First-principles data

FeC2N2S2 [No. 12], +0.75% [100] uniaxial strain / BEEF-vdW (remark: not the ground state) / DOS near EF (about ±0.2 eV) 0.411 states/eV per atom / spin polarization near EF -99.99 % / maximum local spin moment 3.453 Bohr magnetons / strain energy Es -0.046 meV/atom / uniaxial stress (tension positive) 0.773 GPa; vs expt.: unstrained FeC2N2S2 (C2/m): ordered moment = 4.95 μB (for Fe, 10 K, neutron powder diffraction)